MoPtSe4 in No. 187 (external pressure of 1.5 GPa) was studied in DFT (LDA), where its mean density of states in a window of roughly ±0.2 eV centred on EF equals 0.542 states/eV per atom.

Within DFT-PBE, Mg6S3Se2Te in No. 123 is found to have an atomic volume of 20.4 Å³ per atom.

kyanite (Al2SiO5) in P-1 (+1% uniaxial strain along [001]) was studied in rigid-ion Morse (force field), where its E_strained − E_unstrained equals 0.779 meV per atom and its uniaxial stress (+ tensile, − compressive) equals 2.633 GPa.

Ru2Si2Y in No. 139 was studied in PET-OMat-S (machine-learned potential) (remark: without LO-TO splitting), where its highest Γ-point phonon frequency equals 391 cm^-1.

Al2As2GaSb in No. 44 was studied in DFT-PBEsol, where its bulk modulus equals 65 GPa.

MoSn3Se8 in P-3m1 was studied in rev-vdW-DF2, where its E_f equals -0.26 eV per atom.

C2Ca3Hf3Pb2 in No. 115 (cell parameters taken from Ca3Hf3Sn2C2) was studied in SCAN, where its mean density of states in a window of roughly ±0.2 eV centred on EF equals 0.518 states/eV per atom.

Within DFT-PBEsol, N2WZr in No. 187 (+3% strain along [0001], no Poisson relaxation) is found to have a mean density of states in a window of roughly ±0.2 eV centred on EF of 0.154 states/eV per atom, a Fermi-surface average of vF of 3.012 10⁵ m/s, an E_strained − E_unstrained of 14.47 meV per atom and a uniaxial stress (+ tensile, − compressive) of 14.17 GPa.

Within DFT-PBE, TaSiGe2 in P3m1 is found to have a crystal density of 6.318 g cm⁻³, an avg. NN distance rNN of 2.458 Å, a unit-cell parameter a of 3.885 Å, a cell length c of 21.37 Å and an avg. NN distance at the Ta site (4 neighbors) of 2.564 Å.

Within LAK, SnSiTe in P4/nmm (remark: doubtful: it includes the strain energy of another functional's geometry) is found to have an E_f of 0.45 eV per atom.

Within DFT-PBEsol, O6Sr2TiZr in No. 38 is found to have a calculated VBM–CBM gap of 2.84 eV.

Within DFT-PBE, diamond cubic Si in Fd-3m is found to have a Poisson's ratio (Hill) of 0.215, an empirically estimated Vickers hardness of 9.464 GPa, a vL (polycrystal) of 8.694 km/s, a vt (polycrystal) of 5.241 km/s and a Debye temperature ΘD from the average sound velocity of 631.0 K. As measured, Si (Fd-3m) has a Poisson's ratio of 0.22 (diamond, single crystal), a Knoop hardness of 1150 kgf/mm² (cubic, 298 K), a longitudinal speed of sound of 8.43 km/s (approximate, anisotropic), a transverse speed of sound of 5.34 km/s and a Debye temperature of 640 K (diamond, 300 K).

Within DFT-r2SCAN, Mg4O7Zn3 in No. 166 (uniaxial strain ε = -1.5% along [1-100]) is found to have a hole eff. mass (directional harmonic avg.) of 1.296 m0, an E_strained − E_unstrained of 1.947 meV per atom and a uniaxial stress (+ tensile, − compressive) of -4.281 GPa.

Within DFT-PBE, N11Si6Y3 in No. 100 (uniaxial strain ε = -1% along [001]) is found to have an atomic volume of 12.0 Å³ per atom.

Within DFT-PBE, ordered In0.5Ga0.5N in No. 8 (uniaxial strain ε = -0.8% along [100]) is found to have a calculated minimum direct band gap of 0.355 eV. Measurements on In0.5Ga0.5N (alloy, wurtzite, P63mc) find a band gap of 1.75 eV (film, 295 K, optical absorption).

Within DFT (LDA), NaBiF6 in Fm-3m is found to have an atomic volume of 18.3 Å³ per atom. When NaBiF6 (R-3) is measured, the volume is 16.36 Å³/atom (diffraction).

AlB3N4 in Imm2 (at 6 GPa) was studied in PBE+D3 (remark: doubtful), where its hole eff. mass (directional harmonic avg.) equals 1.201 m0.

Within DFT-PBEsol, AgSe2Tl in No. 122 is found to have a total energy with respect to the P3m1 structure of -44.55 meV per atom.

In4Ga3N3Sb4 in Cm (at 1.5 GPa) was studied in DFT-r2SCAN, where its mean density of states in a window of roughly ±0.4 eV centred on EF equals 0.124 states/eV per atom.

Na2O10V3Y2 in No. 139 was studied in PBE+U, where its maximum local spin moment equals 1.000 μB.

Within DFT-r2SCAN, LaGa6 in Pm-3m (remark: doubtful: the average over energy may be far from the value at the Fermi level itself, and can even change the other way) is found to have a mean density of states in a window of roughly ±0.2 eV centred on EF of 1.744 states/eV per atom.

Within WC, LuTe2Tl in No. 140 (remark: doubtful: it includes the strain energy of another functional's geometry) is found to have an E_f of -0.77 eV per atom.

Within DFT-PBE, KLiNb2O6 in No. 146 (-1% equibiaxial strain in (0001)) is found to have an E_strained − E_unstrained of 2.454 meV per atom and an average in-plane stress (σxx + σyy)/2 (tensile > 0) of -2.332 GPa.

Within DFT-r2SCAN, Si8Ti2VW in No. 21 (-1% equibiaxial strain in (001)) is found to have a unit-cell parameter a of 8.078 Å, a b-axis lattice constant of 8.391 Å, a cell length c of 4.675 Å, a crystal density of 5.819 g cm⁻³, an avg. NN distance rNN of 2.475 Å and a d_min(W–first shell) of 2.551 Å.